r2SCAN meta-GGA gives Cd₂CaCs₂O₄ (C2/m) a computed largest spacing between adjacent energy levels near the Fermi level of 1.874 eV and a computed electronic gap between occupied and empty levels of 1.874 eV.
HSE06 hybrid DFT gives Ga₂SnO₄ (Ama2) a computed largest spacing between adjacent energy levels near the Fermi level of 4.169 eV and a computed electronic gap between occupied and empty levels of 4.169 eV.
HSE06 hybrid DFT gives the point defect Ga(Al) in delafossite AlCuO₂ (R3̄m) (1 in 7) a computed largest spacing between adjacent energy levels near the Fermi level of 3.372 eV and a computed electronic gap between occupied and empty levels of 3.372 eV.
sX-LDA gives the point defect Ru(Si) in sinoite (Si₂N₂O) (12.5% Ru) a computed largest spacing between adjacent energy levels near the Fermi level of 2.647 eV and a computed electronic gap between occupied and empty levels of 2.647 eV.
HSE06 hybrid DFT gives AlInAsSb (P3m1) a computed largest spacing between adjacent energy levels near the Fermi level of 0.326 eV and a computed electronic gap between occupied and empty levels of 0.326 eV.
HSE06 hybrid DFT gives As substituting for Te (next to 3 Sc) in Sc2GeSb2Te7 (P-3m1) (1 in 21) a computed largest spacing between adjacent energy levels near the Fermi level of 0.681 eV and a computed electronic gap between occupied and empty levels of 0.000 eV.
HSEsol predicts that GaAl4P4As (I-4) has a computed largest spacing between adjacent energy levels near the Fermi level of 2.150 eV and a computed electronic gap between occupied and empty levels of 2.150 eV.
DFT-LDA gives the point defect B(Ge) in SrBaGeS₄ (P2₁/m) (12.5% B) a computed largest spacing between adjacent energy levels near the Fermi level of 2.229 eV and a computed electronic gap between occupied and empty levels of 0.000 eV.
In the lab, ZnCu2GeSe4 (phase not stated) shows a band gap of 1.57 eV (300 K, direct, average or recommended value). HSE03 predicts that stannite ZnCu₂GeSe₄ (remark: doubtful) has a computed largest spacing between adjacent energy levels near the Fermi level of 0.694 eV.
In experiments on undoped SnCdCu2S4 (I-42m), the band gap is 1.45 eV. optPBE-vdW predicts that the point defect Ti(Sn) in stannite SnCdCu₂S₄ (I4̄2m) (1 in 4) has a computed largest spacing between adjacent energy levels near the Fermi level of 0.497 eV and a computed electronic gap between occupied and empty levels of 0.497 eV.
HSE06 hybrid DFT gives Cl substituting for Se (site 3 of 3) in Pb4SnS2Se3 (R3m) (1 in 12) a computed largest spacing between adjacent energy levels near the Fermi level of 0.591 eV and a computed electronic gap between occupied and empty levels of 0.000 eV.
As measured, Ta2MgO6 (P42/mnm) has an optical gap of 4.28 eV (at an unstated temperature, from the absorption edge in transmission, on a single crystal). PBEsol+SOC gives the point defect Cu(Mg) in trirutile-type Ta₂MgO₆ (1 in 4) a computed largest spacing between adjacent energy levels near the Fermi level of 1.646 eV and a computed electronic gap between occupied and empty levels of 0.214 eV.
In experiments on undoped ZrTe5 (Cmcm), the band gap is 0.04 eV (255 K, ARPES). HISS gives Pd substituting for Zr in ZrTe5 (Cmcm) (1 in 6) (remark: doubtful) a computed largest spacing between adjacent energy levels near the Fermi level of 0.252 eV and a computed electronic gap between occupied and empty levels of 0.252 eV.
DFT (PBEsol) gives In substituting for Ga (site 2 of 2) in Ga3Al4BN8 (Cm) (1 in 12) (remark: doubtful: the cell isn't fully relaxed) a computed largest spacing between adjacent energy levels near the Fermi level of 2.758 eV and a computed electronic gap between occupied and empty levels of 2.758 eV.
HSE06 hybrid DFT predicts that AgCuHgSiSe4 (I-4) has a computed largest spacing between adjacent energy levels near the Fermi level of 0.857 eV and a computed electronic gap between occupied and empty levels of 0.857 eV.
N12-SX predicts that the neutral point defect V(In) (site 4 of 4) in Al₃GaIn₄N₈ (Pm) (32-atom cell) (remark: doubtful: the moment doesn't fit the electron count, so bands are partly filled on this k-mesh) has a computed largest spacing between adjacent energy levels near the Fermi level of 0.527 eV, a computed electronic gap between occupied and empty levels of 0.000 eV, a total magnetic moment per cell of 2 μ_B and a largest on-site spin moment of 0.580 μ_B.
mTASK predicts that VHfF₆ (Fm3̄m) has a computed largest spacing between adjacent energy levels near the Fermi level of 5.896 eV and a computed electronic gap between occupied and empty levels of 3.318 eV.
DFT-LDA predicts that Ga₁₁NaS₁₈ (P1) has a computed largest spacing between adjacent energy levels near the Fermi level of 1.637 eV and a computed electronic gap between occupied and empty levels of 1.637 eV.
HISS predicts that Zn₇HgS₇Te (Pm) has a computed largest spacing between adjacent energy levels near the Fermi level of 1.838 eV and a computed electronic gap between occupied and empty levels of 1.838 eV.
When GaP (wurtzite, P63mc) is measured, the band gap is 2.13 eV (nanostructure, 4 K). r2SCAN meta-GGA predicts that the point defect B(Ga) in hexagonal GaP (1 in 18) has a computed largest spacing between adjacent energy levels near the Fermi level of 1.566 eV and a computed electronic gap between occupied and empty levels of 1.566 eV.
HSE06+D3(BJ) predicts that the neutral point defect Sb(Te) (next to 2 Bi and 4 Sb) in BiSb₅Se₆Te₃ (P1) (30-atom cell) has a computed largest spacing between adjacent energy levels near the Fermi level of 0.759 eV and a computed electronic gap between occupied and empty levels of 0.000 eV.
HSE06 hybrid DFT gives PdSe₂O₅ (C2/c) a computed largest spacing between adjacent energy levels near the Fermi level of 2.835 eV and a computed electronic gap between occupied and empty levels of 2.835 eV.
Measurements on undoped AlN (adamantine, P63mc) find a band gap of 6.2 eV (300 K). DFT (PBEsol) predicts that the point defect Ir(Al) in wurtzite AlN (P6₃mc) (1 in 24) (remark: doubtful) has a computed largest spacing between adjacent energy levels near the Fermi level of 0.849 eV.
SG4 gives the neutral point defect Oᵢ in Sn₃HfO₈ (Cm) (36-atom cell) a computed largest spacing between adjacent energy levels near the Fermi level of 2.346 eV and a computed electronic gap between occupied and empty levels of 2.346 eV.
HSE06 hybrid DFT gives the point defect Hf(Mo) (site 2 of 2) in Mo₂Zn₃O₉ (P2₁/m) (1 in 4) (remark: doubtful: the moment doesn't fit the electron count, so bands are partly filled on this k-mesh) a computed largest spacing between adjacent energy levels near the Fermi level of 2.990 eV, a computed electronic gap between occupied and empty levels of 0.000 eV, a total magnetic moment per cell of 1 μ_B and a largest on-site spin moment of 0.509 μ_B.
In experiments on undoped LiO (P63/mmc), the optical gap is 3.0 eV (powder, 295 K, UV/Vis diffuse reflectance). HISS gives the point defect Ni(Li) (site 2 of 2) in hexagonal LiO (P6₃/mmc) (1 in 16) (remark: doubtful) a computed largest spacing between adjacent energy levels near the Fermi level of 2.914 eV.
DFT (PBEsol) gives the point defect S(O) in delafossite InCuO₂ (R3̄m) (6.25% S) a computed largest spacing between adjacent energy levels near the Fermi level of 0.358 eV and a computed electronic gap between occupied and empty levels of 0.358 eV.
r2SCAN meta-GGA gives the point defect Ta(Ti) in AlPtMnTi (F4̄3m) (1 in 8) a computed largest spacing between adjacent energy levels near the Fermi level of 0.461 eV and a computed electronic gap between occupied and empty levels of 0.000 eV.
HISS gives the neutral point defect V(Zn) (site 1 of 3) in Zn₃Cd₄MgO₈ (P3m1) (48-atom cell) (remark: doubtful: the cell's symmetry or starting geometry may have kept it from a lower structure) a computed largest spacing between adjacent energy levels near the Fermi level of 1.391 eV and a computed electronic gap between occupied and empty levels of 0.000 eV.
In the lab, undoped MoO3 (orthorhombic alpha-MoO3, Pnma) shows a band gap of 3.2 eV. HSE06 hybrid DFT predicts that the neutral point defect V(O) (next to 1 Mo) in MoO₃ (Pnna) (32-atom cell) has a computed largest spacing between adjacent energy levels near the Fermi level of 2.704 eV and a computed electronic gap between occupied and empty levels of 0.000 eV.
HLE16 predicts that Br substituting for O (site 3 of 3) in In2Si2O7 (C2/m) (1 in 28) has a computed largest spacing between adjacent energy levels near the Fermi level of 3.369 eV and a computed electronic gap between occupied and empty levels of 0.000 eV.
HSE06 hybrid DFT gives a neutral Se-on-Te antisite (site 2 of 3) in Pb7SeTe6 (P-1) (28-atom cell) a computed largest spacing between adjacent energy levels near the Fermi level of 1.091 eV and a computed electronic gap between occupied and empty levels of 1.091 eV.